formula & space group & case & method & remark & top zone-centre optical mode [cm⁻¹] & experiment \\
\hline
orthorhombic MgZn3S2Te2 & Amm2, No. 38 & - & PBEsol+D3(BJ) & without LO-TO splitting & 359 & - \\
trigonal ZrMo3S6Te2 & P3m1, No. 156 & - & rVV10 & without LO-TO splitting & 405 & - \\
MgSc3O & Pm-3m & +3% shear strain between [110] and [001] & SevenNet-l3i5 (machine-learned potential) & without LO-TO splitting & 305 & - \\
tetragonal NiPtAl2 & P4/mmm, No. 123 & uniaxial [001] strain of -1.6% & HSE06 & without LO-TO splitting & 337 & - \\
tetragonal ScGa5N6 & P-4m2, No. 115 & - & PET-OMat-S (machine-learned potential) & without LO-TO splitting & 699 & - \\
trigonal CsCdYF6 & P312, No. 149 & - & BEEF-vdW & without LO-TO splitting & 426 & - \\
trigonal In4NAs3 & P3m1, No. 156 & at 3 GPa & r²SCAN & without LO-TO splitting & 517 & - \\
monoclinic Cu2Ga2Se3S & C2, No. 5 & - & HISS & without LO-TO splitting & 353 & - \\
cubic Nb2VMo & Fm-3m, No. 225 & - & PBEsol & without LO-TO splitting & 259 & - \\
tetragonal TaCuGe & P4/nmm, No. 129 & - & PBEsol & without LO-TO splitting & 273 & - \\
tetragonal bismuth oxyselenide & I4/mmm, No. 139 & under +4.5% shear between [001] and [110] & r²SCAN & without LO-TO splitting & 437 & - \\
YNi4Ga & Cmmm & - & PBEsol & without LO-TO splitting & 321 & - \\
tetragonal WCuNi2 & I-4m2, No. 119 & in the unit cell of WPtNi2 & MACE-MPA-0 (machine-learned potential) & without LO-TO splitting & 199 & - \\
hexagonal ScHfN & P-6m2, No. 187 & - & r²SCAN & without LO-TO splitting & 563 & - \\
rhombohedral InGa5BAs7 & R3m, No. 160 & uniaxial [0001] strain of +1.5% & PET-OMAD-S+D3(BJ) (machine-learned potential) & without LO-TO splitting & 618 & - \\
monoclinic Pd5Sn & C2/m, No. 12 & -1.5% (010) biaxial strain & r²SCAN & without LO-TO splitting & 213 & - \\
orthorhombic Hg3MgSeTe3 & Pmm2, No. 25 & - & SOGGA & without LO-TO splitting & 253 & - \\
cubic VMnSi2 & F-43m, No. 216 & - & MACE-MPA-0 (machine-learned potential) & without LO-TO splitting & 338 & - \\
orthorhombic In2AlAs2N & Imm2, No. 44 & - & PET-OMat-S (machine-learned potential) & without LO-TO splitting & 408 & - \\
LaHSe2 & P21/m & - & PBEsol & without LO-TO splitting & 2275 & - \\
CaScAu2Ga2 & P-3m1 & - & PBEsol & without LO-TO splitting & 222 & - \\
LaLuCu2O2Te2 & P4mm & on the lattice of LaLuCu2O2Se2 & MACE-MPA-0+D3(BJ) (machine-learned potential) & without LO-TO splitting & 451 & - \\
hexagonal CaYB4 & P6/mmm, No. 191 & - & HSEsol+SOC & without LO-TO splitting & 661 & - \\
monoclinic TiSiTa2C4 & P2/m, No. 10 & - & PET-MAD-S 1.6 (machine-learned potential) & without LO-TO splitting & 782 & - \\
trigonal WSSe & P3m1, No. 156 & - & r2SCAN+D3(BJ) & without LO-TO splitting & 432 & WSSe (P3m1): highest zone-centre phonon 422 cm⁻¹ (film, 1 layer, 10 K, Raman) \\
tetragonal IrNi2InB & P4/mmm, No. 123 & - & PET-OMat-S (machine-learned potential) & without LO-TO splitting & 693 & - \\
trigonal InGa2AlSb4 & P3m1, No. 156 & - & r²SCAN & without LO-TO splitting & 321 & - \\
trigonal CaScCu2Pb2 & P-3m1, No. 164 & +1% (0001) biaxial strain & r²SCAN & without LO-TO splitting & 209 & - \\
davemaoite (monocalcium silicate) & Pm-3m, No. 221 & +4.5% (110) biaxial strain & B1WC & without LO-TO splitting & 720 & - \\
K2AgIrH6 & P-3m1 & - & r²SCAN & without LO-TO splitting & 1995 & - \\
orthorhombic CdSnPAs & I212121, No. 24 & +1% (100) biaxial strain & N12 & without LO-TO splitting & 323 & - \\
HfNbMn2 & P4/mmm & - & BEEF-vdW & without LO-TO splitting & 267 & - \\